Within PBE+D3(BJ), a Sb-on-S substitution (site 4 of 4) in HfZrS2TeSe (Pm) (1 of 8 replaced) is found to have a unit cell dimension a of 6.432 Å, a b-axis lattice constant of 3.716 Å, a length of lattice vector c of 12.44 Å, a mean dopant–neighbour distance over the 3 closest atoms of 2.916 Å and a volumetric strain based on volume per atom of 0.118 %.
Within PBEsol, CaCu5-type LaNi5 is found to have a unit cell dimension a of 4.921 Å, a length of lattice vector c of 3.923 Å, a ρ_calc of 8.725 g/cm^3, a mean nearest-neighbour distance of 2.492 Å and an average distance d_avg from Ni to the 6 nearest atoms of 2.430 Å. In the lab, it shows a = 5.017, c = 3.986 Å (polycrystal) and a density of 8.27 g/cm³ (CaCu5 type, from unit cell).
A N-on-O substitution in Bi2O2S (I4/mmm) (1 of 10 replaced) was studied in PBEsol, where its unit cell dimension a equals 3.825 Å, its length of lattice vector c equals 11.93 Å, its mean dopant–neighbour distance over the 4 closest atoms equals 2.235 Å and its volumetric strain based on volume per atom equals 0.451 %.
D023 ZrAl3 was studied in PBEsol, where its unit cell dimension a equals 3.985 Å and its length of lattice vector c equals 17.18 Å. Experiment gives it a = 4.01, c = 17.29 Å (ZrAl3 type (D0_23)).
Within PBE, AlIn2GaO6 (P-6m2) is found to have a unit cell dimension a of 3.327 Å and a length of lattice vector c of 12.11 Å.
the potassium gold antimonide K2AuSb (Cmcm) was studied in PBE, where its unit cell dimension a equals 10.64 Å, its b-axis lattice constant equals 7.882 Å, its length of lattice vector c equals 6.710 Å, its ρ_calc equals 4.686 g/cm^3, its mean nearest-neighbour distance equals 3.133 Å and its average distance d_avg from Au to the 2 nearest atoms equals 2.683 Å. In the lab, it shows a = 10.459 Å (powder diffraction, on the paper's own axes).
Within PBE+D3(BJ), a Sb-on-Se substitution in InGaSeTe (R3m) (biaxially strained by -2.4% in the ordered crystal's own (0001) plane, 1 out of 7) is found to have a unit cell dimension a of 3.962 Å, a length of lattice vector c of 24.99 Å, a mean dopant–neighbour distance over the 3 closest atoms of 2.758 Å and a volumetric strain based on volume per atom of -1.356 %.
ordered Zr0.25Ti0.75O2 (Cmmm) was studied in PBE, where its unit cell dimension a equals 6.628 Å, its b-axis lattice constant equals 6.687 Å, its length of lattice vector c equals 6.096 Å, its ρ_calc equals 4.459 g/cm^3, its mean nearest-neighbour distance equals 1.976 Å and its average distance d_avg from O to the 3 nearest atoms equals 2.012 Å.
cubic perovskite SrHfO3 was studied in PBE, where its unit cell dimension a equals 4.156 Å, its ρ_calc equals 7.265 g/cm^3, its mean nearest-neighbour distance equals 2.250 Å and its average distance d_avg from Hf to the 6 nearest atoms equals 2.078 Å. When it is measured, a = 4.08 Å (E2_1 (perovskite type)). When SrHfO3 (perovskite) is measured, the density is 7.74 g/cm³ (from unit-cell volume).
Within PBE+D3(BJ), ordered InSe0.5S0.5 (P-6m2) is found to have a unit cell dimension a of 3.956 Å and a length of lattice vector c of 16.48 Å.
Within PBEsol, the Fe-Co compound FeCo6 (R-3m) is found to have a unit cell dimension a of 2.458 Å, a length of lattice vector c of 42.24 Å, a ρ_calc of 9.232 g/cm^3, a mean nearest-neighbour distance of 2.445 Å and a shortest interatomic distance d_min of 2.442 Å.
Mn substituting for Zr (site 1 of 2) in HfZr2TiSi4 (Pm) (1 in 8) was studied in PBE, where its unit cell dimension a equals 5.215 Å, its b-axis lattice constant equals 3.749 Å, its length of lattice vector c equals 6.836 Å, its mean dopant–neighbour distance over the 7 closest atoms equals 2.644 Å and its volumetric strain based on volume per atom equals -1.468 %.
the calcium zinc arsenide CaZn2As2 (P-3m1) was studied in PBE, where its unit cell dimension a equals 4.188 Å, its length of lattice vector c equals 7.032 Å, its ρ_calc equals 4.986 g/cm^3, its mean nearest-neighbour distance equals 2.637 Å and its shortest interatomic distance d_min equals 2.541 Å. Experiment gives it a = 4.162, c = 7.01 Å (diffraction) and a density of 5.06 g/cm³ (CaAl2Si2 type, X-ray density, X-ray diffraction).
Within PBEsol, the tantalum indium sulfide TaInS2 (P3m1) is found to have a unit cell dimension a of 3.272 Å and a length of lattice vector c of 8.718 Å.
CeMg2Si2-type BaPd2As2 was studied in r2SCAN, where its unit cell dimension a equals 4.375 Å and its length of lattice vector c equals 5.815 Å. When it is measured, a = 4.344, c = 5.754 Å (CeMg2Si2-type, primitive tetragonal, powder XRD).
Within PBEsol, a Li-on-Cu substitution in Co-Ni-Cu compound CoNiCu (P3m1) (Li doping level: 25%) is found to have a unit cell dimension a of 2.455 Å, a length of lattice vector c of 6.111 Å, a mean dopant–neighbour distance over the 12 closest atoms of 2.491 Å and a volumetric strain based on volume per atom of -0.350 %.